Hf3SSe3Te2 [Cm]
functional: r²SCAN+D3(BJ)
mean interlayer d-spacing: 6.407 angstrom

InS [I4/mcm]
functional: PET-OMat-S (machine-learned potential)
average volume per atom: 26.3 A^3/atom
experiment: InS (Pnnm): volume = 23.29 Å³/atom (diffraction)

Zn5SeTe4 (11-20) surface [R3m], 4.2 Å thin film
functional: PBEsol
calculated direct gap E_g,dir: 2.409 eV

Zr6P2O [C2/m], neutral missing Zr atom (15-fold site), pure-element reservoirs, 27-atom supercell
functional: PBE
remark: doubtful: it includes the strain energy of another functional's geometry
ΔE_f: 2.70 eV

Ti2ZrHfO8 [I-4m2]
functional: PBEsol
calculated widest band gap in the vicinity of the Fermi level: 3.358 eV
calculated energy of the lowest unoccupied state relative to the highest occupied state: 3.358 eV

stishovite (SiO2) [P42/mnm], (001) slab, 9.4 Å thin film
functional: PBE
ionization potential (IP): 6.68 eV
experiment: SiO2 (amorphous): ionisation energy = 9.4 eV

InGaAl2P4 [Cm], (010) surface, 9.8 Å film
functional: PET-OMat-S (machine-learned potential)
surface energy: 0.75 J m⁻²

wurtzite SiGe
functional: GFN1-xTB (tight binding)
average volume per atom: 23.2 A^3/atom

ZnCd2MgTe4 [I-4]
functional: LDA
average volume per atom: 31.3 A^3/atom

TaSiC2 [P3m1], (11-20) surface, 4.8 Å film
functional: PBEsol
average nearest-neighbor distance: 1.886 angstrom
vertical distance between the film's topmost and bottommost nuclei: 3.343 angstrom
smallest interatomic separation: 1.806 angstrom

Al2NbTi3C2 [P3m1], neutral Al-on-C antisite defect (next to 3 Nb and 3 Ti), periodic cell with 32 atoms
functional: LDA
DOS near E_F (about ±0.4 eV): 0.411 states/eV per atom

AlBN2 [Cm], Zn substituting for B (site 3 of 3), x_Zn = 11.1%
functional: PBE+D3(BJ)
remark: doubtful
net spin magnetization integrated over the cell: 0.999 μB

SnCuAg2 (010) surface [P21/m], 4.5 Å thin film
functional: PET-OMAD-S (machine-learned potential)
surface energy: 0.83 J m⁻²

HfTe5 [Cmcm]
functional: HSE06
calculated energy of the lowest unoccupied state relative to the highest occupied state: 0.087 eV

CuAgS (010) surface [Cmcm], 10.3 Å thin film
functional: LAK
electron affinity (EA): 4.17 eV

TiZrN2 [R-3m], neutral Zr-on-Ti antisite defect, periodic cell with 28 atoms
functional: LDA
DOS near E_F (about ±0.4 eV): 0.397 states/eV per atom

CrMoCN [P-6m2], neutral C-on-N antisite, 32-atom cell, from the pure elements
functional: r2SCAN
ΔE_f: 0.91 eV

Ni3Ta (100) surface [Pmmn], 6.4 Å thin film
functional: PBE
surface energy: 2.18 J m⁻²

BiSbTe3 [C2/m], sheet, 1 layer
functional: vdW-DF2
electron affinity (EA): 4.24 eV

Cu2O [Pn-3m], (111) surface, 7.3 Å film
functional: HSE03
electron affinity (EA): 3.91 eV
experiment: Cu2O (cuprite, Pn-3m): electron affinity = 3.3 eV (approximate)

MoSi [P213]
functional: PBEsol
DOS near E_F (about ±0.2 eV): 0.687 states/eV per atom

Tl2HF, nanosheet
functional: PBE
unit cell dimension a: 3.779 angstrom
thickness between the outermost atoms: 3.007 angstrom
average distance between F and its 5 nearest neighbours: 2.673 angstrom
average distance between H and its 5 nearest neighbours: 2.671 angstrom

O3-CoNaO2 (11-20) surface [R-3m], 8.7 Å thin film
functional: HSE06
ionization potential (IP): 4.92 eV

SiGeO4 (100) surface [P21], 13.0 Å thin film
functional: PBE
ionization potential (IP): 6.52 eV